First-principles data

CuAl3Sb2Te2 (space group P-4m2), temperature: 300 by DFT (r2SCAN) → κph ∥ c (300 K, BTE, r2SCAN) 10.54 W/m·K
CsCu2NbTe4 (space group C2), temperature: 300 by r²SCAN+rVV10 → κph ∥ c (300 K, BTE, r2SCAN) 0.61 W/m·K
Cs2Cd(SeO3)2 (space group R-3m), temperature: 300 by DFT (r2SCAN) → κph ∥ c (300 K, BTE, r2SCAN) 0.80 W/m·K
LiZnInP2 (space group P-4m2), temperature: 300 by DFT (r2SCAN) → κph ∥ c (300 K, BTE, r2SCAN) 6.86 W/m·K
β-Y2Si2O7 (space group C2/m), temperature: 300 by DFT (r2SCAN) → κph ∥ c (300 K, BTE, r2SCAN) 8.23 W/m·K; vs experiment: thermal conductivity = 6.5 W/(m K) (polycrystal, 295 K, TDTR on single grains)
KZnP (space group P63/mmc), temperature: 300 by r²SCAN+rVV10 → κph ∥ c (300 K, BTE, r2SCAN) 3.01 W/m·K
RhBO3 (space group R-3c), temperature: 300, grain: 20 by DFT (r2SCAN) → κph ∥ c (300 K, BTE, r2SCAN) 58.33 W/m·K
MgAl3SiN5 (space group P21), temperature: 300 by r²SCAN+rVV10 → κph ∥ c (300 K, BTE, r2SCAN) 104.28 W/m·K
chalcopyrite CdSnP2, temperature: 300 by r²SCAN+rVV10 → κph ∥ c (300 K, BTE, r2SCAN) 16.87 W/m·K, relative increase in κph at T = 300 K with all elements monoisotopic (r²SCAN including dispersion forces) 4.6 %; vs experiment: thermal conductivity = 14 W/(m K) (chalcopyrite, 300 K)
WO3 (space group Aem2), temperature: 300 by DFT (r2SCAN) → κph ∥ c (300 K, BTE, r2SCAN) 3.63 W/m·K
Al2S3 (space group Imm2), temperature: 300 by DFT (r2SCAN) → κph ∥ c (300 K, BTE, r2SCAN) 12.01 W/m·K
CuAu-ordered GaAlN2 (space group P-4m2), temperature: 300 by DFT (r2SCAN) → κph ∥ c (300 K, BTE, r2SCAN) 118.53 W/m·K, r2SCAN isotope effect P = (κ_pure − κ_nat)/κ_nat on the lattice thermal conductivity at 300 K 6.6 %
HgS (space group C2/c), temperature: 300 by r²SCAN+rVV10 → κph ∥ c (300 K, BTE, r2SCAN) 1.49 W/m·K
As2Te2Se (space group P21), temperature: 300 by r²SCAN+rVV10 → κph ∥ c (300 K, BTE, r2SCAN) 0.87 W/m·K
YTa3O6 (space group P63/mcm), temperature: 300 by DFT (r2SCAN) → κph ∥ c (300 K, BTE, r2SCAN) 9.87 W/m·K
TlTaW2Se6 (space group P-62m), temperature: 300 by r²SCAN+rVV10 → κph ∥ c (300 K, BTE, r2SCAN) 0.68 W/m·K
Ba4ZrAs4 (space group P21/c), temperature: 300 by DFT (r2SCAN) → κph ∥ c (300 K, BTE, r2SCAN) 0.55 W/m·K
LiInSi (space group P63mc), temperature: 300 by r²SCAN+rVV10 → κph ∥ c (300 K, BTE, r2SCAN) 6.79 W/m·K
CaPd3O6 (space group Cmmm), temperature: 300 by DFT (r2SCAN) → κph ∥ c (300 K, BTE, r2SCAN) 44.23 W/m·K
Cu3Au3Nb2Se8 (space group R3m), temperature: 300 by DFT (r2SCAN) → κph ∥ c (300 K, BTE, r2SCAN) 0.64 W/m·K
BeGa2O4 (space group Pnma), temperature: 300 by DFT (r2SCAN) → κph ∥ c (300 K, BTE, r2SCAN) 26.87 W/m·K, r2SCAN isotope effect P = (κ_pure − κ_nat)/κ_nat on the lattice thermal conductivity at 300 K 2.4 %
TmYO2(O2) (space group Cm), temperature: 300 by DFT (r2SCAN) → κph ∥ c (300 K, BTE, r2SCAN) 12.78 W/m·K
Cs4Ge3Si (space group P-43n), temperature: 300 by DFT (r2SCAN) → κph ∥ c (300 K, BTE, r2SCAN) 0.34 W/m·K
InGa2N3 (space group Cmc21), temperature: 300 by r²SCAN+rVV10 → κph ∥ c (300 K, BTE, r2SCAN) 71.25 W/m·K, relative increase in κph at T = 300 K with all elements monoisotopic (r²SCAN including dispersion forces) 5.9 %